r2SCAN predicts that LaTaO4 in I41/amd has a net magnetization of 0.0 μB/atom. r2SCAN predicts that monoclinic Cs₂P₄O₁₁ in C2, no. 5 has a formation energy of -2.3 eV per atom. r2SCAN gives cubic copper(II) sulfide (CuS) in F-43m, no. 216 a volume of 17 Å³ per atom. Experimentally, CuS (P63/mmc) has a volume of 17.01 Å³/atom (diffraction). r2SCAN gives tetragonal InAu₂Ca₂ in P4/mbm, no. 127 a formation energy of -0.8 eV per atom. r2SCAN predicts that rhombohedral LuPbSrSbO₆ in R3, no. 146 has a net magnetization of 0.0 μB/atom. r2SCAN gives Fe₂Mo Laves phase a formation energy of 0.1 eV per atom. DD-RSH-CAM with spin-orbit coupling gives hexagonal thallium fluoride (TlF) in P6₃/m, no. 176 a theoretical difference between the lowest direct and fundamental band gaps (E_dir − Eg) in DD-RSH-CAM of 0.14 eV. r2SCAN+U predicts that orthorhombic CrMnGeO₆ in Amm2, no. 38 has a mass density of 5.43 g cm⁻³, a decomposition energy ΔEd (compound minus competing phases) of 13 meV per atom and a total density of states (TDOS) at EF of 0.12 per eV per atom. HSE06 gives cubic lithium borohydride (LiBH₄) in F-43m, no. 216 a theoretical bandgap energy of 7.8 eV. PBE predicts that tetragonal sodium lutetium fluoride (NaLuF₄) in I4₁/a, no. 88 has a theoretical minimum direct band gap of 6.54 eV. r2SCAN predicts that cubic AlFeReTi in F-43m, no. 216 has a formation energy of -0.2 eV per atom. r2SCAN gives hexagonal ReCa₃C₃ in P6₃/m, no. 176 a net magnetization of 0.1 μB/atom. r2SCAN gives trigonal ULiN₂ in P-3m1, no. 164 a largest site-resolved magnetic moment of 0.93 μB, a magnetic polarization J of 0.00 T and an energy by which FM order is favored over the best competing order of -9 meV per magnetic atom. r2SCAN predicts that monoclinic W₃ZnN₅ in Cm, no. 8 has a formation energy of -0.5 eV per atom. r2SCAN predicts that orthorhombic GaPtGd in Pnma, no. 62 has a mass density of 11.79 g cm⁻³, a decomposition energy ΔEd (compound minus competing phases) of -68 meV per atom, a cohesive energy (E_coh) of 5.33 eV per atom and a total density of states (TDOS) at EF of 0.52 per eV per atom. PBE predicts that tetragonal Hg₃Ca₅ in I4/mcm, no. 140 has a mass density of 5.31 g cm⁻³, a decomposition energy ΔEd (compound minus competing phases) of 10 meV per atom, a cohesive energy (E_coh) of 1.70 eV per atom and a total density of states (TDOS) at EF of 0.90 per eV per atom.